DFT results

crystal, symmetry, system, method, theoretical E_g (direct) [eV], observed
HfSe2, -, sheet, r²SCAN, 1.821, -
ordered Ge₀.₂Si₀.₈, "R3m, No. 160", (0001)-plane biaxial strain: +1.5%, r²SCAN, 1.235, -
2H-CuInO₂, -, (0001)-plane biaxial strain: -2%, HSEsol, 2.644, -
SnSb₂O₆, "R3, No. 146", -, PBE, 1.519, -
TaVNb2O10, P1, -1.5% biaxial strain in the (010) plane, r²SCAN, 1.859, -
CdSn₃O₄, "P4mm, No. 99", -, HSE06@PBE, 1.905, -
trigonal Se, "P3₂21, No. 154", +1.5% uniaxial strain parallel to [11-20], LDA, 0.454, unstrained Se (P3221): smallest direct gap = 1.95 eV (at an unstated temperature)
low cristobalite (SiO₂), -, -, PBEsol+D3, 5.512, "SiO2 (P42/mnm): optical gap = 8.75 eV (single crystal, 290 K, optical absorption threshold)"